formula	space group	experiment	theory	remark	result
BaNd2MgO5	Immm, #71	-	HSE	4f levels left out	theoretical direct band gap 4.29 eV
NiCo3S4	C2, #5	-	r²SCAN	-	theoretical direct band gap 0.19 eV
BaZnSe2	I-42d, #122	-	HSEsol	-	theoretical direct band gap 2.37 eV; volumetric mass density 5.49 g/cm³; formation energy with respect to competing phases 110 meV per atom
YbCl2	P63mc	-	HSE	-	theoretical direct band gap 3.36 eV
Cd4SiSe6	Cc, #9	band gap 1.95 eV (monoclinic), density 5.571 g/cm³ (α, monoclinic, X-ray density, X-ray diffraction)	r2SCANh	-	theoretical direct band gap 1.89 eV; volumetric mass density 5.41 g/cm³; formation energy with respect to competing phases -4 meV per atom
Mg2SiS4	Fd-3m, #227	-	HSE	-	theoretical direct band gap 2.24 eV
Cs2Sn2S5	C2/c, #15	-	HSE	-	theoretical direct band gap 2.42 eV
CsNiTiOF5	Imma, #74	-	r2SCAN+U	-	theoretical direct band gap 3.62 eV
chalcopyrite AgInS2	I-42d	band gap 1.87 eV (300 K)	HSE	-	theoretical direct band gap 1.47 eV
LaMoSbO6	P-42_1m, #113	-	HSE	-	theoretical direct band gap 4.13 eV
LiPd2GaO6	C2/m, #12	-	r²SCAN	-	theoretical direct band gap 2.04 eV
B1 KCl	-	band gap 8.7 eV	HSE	-	theoretical direct band gap 6.60 eV
Ba2YBiO6	C2/m, #12	-	r2SCANh	-	theoretical direct band gap 3.69 eV; volumetric mass density 7.06 g/cm³; formation energy with respect to competing phases -96 meV per atom
GaI	Cmcm, #63	-	HSE	-	theoretical direct band gap 2.09 eV
Ba2VO4	P2_1/c, #14	-	r2SCAN+U	-	theoretical direct band gap 1.13 eV
LiV2Cl6	P312, #149	-	r2SCAN+U+rVV10	-	theoretical direct band gap 1.06 eV
S2Br2	Aea2, #41	-	HSE	-	theoretical direct band gap 2.59 eV
hexagonal LiZnSb	P6_3mc, #186	-	HSE	-	theoretical direct band gap 1.07 eV
La4N2Te3	C2/m, #12	-	r2SCANh	-	theoretical direct band gap 2.05 eV; volumetric mass density 6.09 g/cm³; formation energy with respect to competing phases 34 meV per atom
matlockite-type YOCl	-	-	HSE	-	theoretical direct band gap 6.43 eV
Ba2PaTiO6	Fm-3m, #225	-	r²SCAN	-	theoretical direct band gap 0.40 eV
ZrRhBi	F-43m	-	HSE	-	theoretical direct band gap 1.82 eV
BaCaSi	Pnma, #62	-	r2SCAN+rVV10	-	theoretical direct band gap 0.40 eV
Cs2NaBiI6	Fm-3m, #225	-	HSE	-	theoretical direct band gap 3.29 eV
SF2	P21	-	r2SCAN+D4	-	theoretical direct band gap 2.67 eV
HfSnO3	R3m, #160	-	HSE	-	theoretical direct band gap 3.70 eV
RbLiMgI4	I-4	-	HSE	-	theoretical direct band gap 5.04 eV
Mg4Nb2O9	P-3c1	-	HSE	-	theoretical direct band gap 5.38 eV; volumetric mass density 4.41 g/cm³; formation energy with respect to competing phases -21 meV per atom
Ti3RhIr2Bi3	Imm2, #44	-	HSE	-	theoretical direct band gap 1.54 eV
3R-WSe2	R3m, #160	WSe2 (P63/mmc): smallest direct gap 1.69 eV (as the energy of the A exciton, extrapolated to 0 K, by reflectance contrast spectroscopy, on a flake 20 nm thick)	HSE	-	theoretical direct band gap 2.03 eV
BaMg2FeH8	P-3m1, #164	-	HSE	-	theoretical direct band gap 3.64 eV
PbHfF6	Fm-3m	-	HSE	-	theoretical direct band gap 7.12 eV; volumetric mass density 4.62 g/cm³; formation energy with respect to competing phases -28 meV per atom